Computed values

Within MACE-MPA-0+D3(BJ) (machine-learned potential), monoclinic N₃Sc₂Y (C2/m) ((001) biaxial strain, ε = +0.5%) is found to have a volume of 12.5 Å³ per atom.

Within RPBE, a 2D sheet of BrNTa is found to have a density of states N(E) averaged over approximately EF ± 0.2 eV of 1.064 states/eV per atom.

Within PBE, Sr2ZrSnO6 (C2/m) (+0.75% biaxial strain in the (001) plane) is found to have an electron effective mass m* of 0.49 m₀.

Within PBEsol, Pt3Cd3Sn2 (Pm) (-3% biaxial strain in the (001) plane) (remark: doubtful) is found to have a c of 6.600 Å and a distance from platinum to the furthest atom in its first coordination sphere of 3.726 Å.

hexagonal MnSi (P6₃/mmc) (wurtzite-type initial configuration) was studied in SevenNet-l3i5 (machine-learned potential), where its ΔEf equals 0.20 eV atom⁻¹. When MnSi (P213) is measured, the formation enthalpy is -60.7 kJ/mol (298 K).

Within LDA, orthorhombic B₂InP₃ (Fmm2) is found to have a density of states N(E) averaged over approximately EF ± 0.2 eV of 0.079 states/eV per atom.

Within r2SCAN, tetragonal Ba₂O₆TiZr (P4/mmm) (uniaxial [110] strain of +0.8%) is found to have an average transverse strain of -0.187 %.

Within HSE06, tetragonal GaN₄Sc₃ (P4/mmm) is found to have a computed minimum direct energy gap of 1.237 eV.

cubic CoGeMnNi (F-43m) was studied in SevenNet-l3i5 (machine-learned potential), where its lowest optical phonon frequency at Γ (imaginary shown as negative) equals 84.03 1/cm.

monoclinic AlGaN₆Sb₄ (Cm) was studied in PBE, where its electron effective mass m* equals 1.25 m₀.

monoclinic Ge₃HfO₈ (P2) was studied in MACE-MPA-0 (machine-learned potential), where its volume equals 10.2 Å³ per atom.

Within PBEsol, orthorhombic InN₃ScY (Imm2) (+1.8% [001]/[100] shear strain) is found to have a strain-induced change in total energy of 0.930 meV/atom and a tangential stress of 1.287 GPa.

cubic GeHfO₄ (F-43m) was studied in MACE-MPA-0 (machine-learned potential), where its lowest optical phonon frequency at Γ (imaginary shown as negative) equals -57.04 1/cm.

Within RPBE, orthorhombic CCd₃S (Pmmm) (with the lattice vectors of Cd₃CSe) is found to have a density of states N(E) averaged over approximately EF ± 0.2 eV of 0.104 states/eV per atom.

orthorhombic NbSi₆VW (Fmm2) was studied in revTPSS, where its density of states N(E) averaged over approximately EF ± 0.2 eV equals 0.318 states/eV per atom.

Within PBE, FeTeS (P21/c) (+1% uniaxial strain along [010]) is found to have a lattice constant a of 5.884 Å, a cell length b of 5.986 Å, a c of 5.959 Å, a calculated density of 6.846 g/cm³, an average distance from each atom to its closest neighbor of 2.391 Å and a shortest center-to-vertex distance in the Te coordination polyhedron of 2.468 Å.

triclinic AlGa₄In₂S₁₂Sc (P1) was studied in PBEsol, where its volume equals 20.3 Å³ per atom.

Within LDA, MnFe4Co3 (Pm) (remark: doubtful: it includes the strain energy of another functional's geometry) is found to have a ΔEf of 0.11 eV atom⁻¹.

Within PBE, LiGaSSe (I212121) is found to have a bulk modulus K of 40 GPa.

Within PBEsol, orthorhombic HfO₄Sn (Cmmm) ((010) biaxial strain, ε = +1.6%) is found to have a static k value of 19.0.

orthorhombic Si₂Sn (Imma) (at a pressure of 3 GPa) was studied in PBEsol, where its volume equals 23.1 Å³ per atom.

Within LAK, NbWGeSi3 (Cm) (at 8 GPa) is found to have a density of states N(E) averaged over approximately EF ± 0.2 eV of 0.232 states/eV per atom.

rhombohedral LiNaO₆Ta₂ (R3) was studied in PBEsol (remark: doubtful), where its hole conductivity effective mass (directional harmonic mean) equals 2.124 m₀.

cubic CeLaRu₄ (F-43m) (at a pressure of 16 GPa) was studied in PBEsol (remark: doubtful), where its density of states N(E) averaged over approximately EF ± 0.2 eV equals 0.860 states/eV per atom.

monoclinic Mo₄S₃Se₂Te₃ (Pm) ((001) biaxial strain, ε = +3%) was studied in PET-OMAD-S+D3(BJ) (machine-learned potential), where its strain-induced change in total energy equals 20.67 meV/atom and its mean in-plane normal stress in the tension-positive convention equals 5.464 GPa.

tetragonal HfNb₃S₈ (I-42m) (with the lattice vectors of HfZr₃S₈) was studied in r2SCAN (remark: doubtful), where its density of states N(E) averaged over approximately EF ± 0.4 eV equals 0.782 states/eV per atom.

trigonal As₂SrZn₂ (P-3m1) was studied in PBE, where its ΔEf equals -0.66 eV atom⁻¹.

Within PBEsol, orthorhombic NiPtV (Pmmm) ((001) biaxial strain, ε = -3%) is found to have a density of states N(E) averaged over approximately EF ± 0.2 eV of 0.734 states/eV per atom, a strain-induced change in total energy of 35.80 meV/atom and a mean in-plane normal stress in the tension-positive convention of -15.43 GPa.

Within PBE, monoclinic Ge₂N₄Sn (Pm) (uniaxial [100] strain of -2.25%) is found to have a volume of 13.8 Å³ per atom.

Mg2CdCl6 (C2/m) was studied in PBEsol+D3(BJ) (remark: doubtful: it includes the strain energy of another functional's geometry), where its ΔEf equals -1.74 eV atom⁻¹.

Within HSE06@PBE, rhombohedral AlGaO₃ (R3m) (uniaxial [1-100] strain of -2%) is found to have a computed minimum direct energy gap of 3.701 eV. When AlGaO3 (alloy, R-3c) is measured, the band gap is 6.45 eV (film, XPS energy-loss onset).

tetrataenite (FeNi) was studied in PBE (remark: without LO-TO splitting), where its top zone-centre optical mode equals 294 1/cm.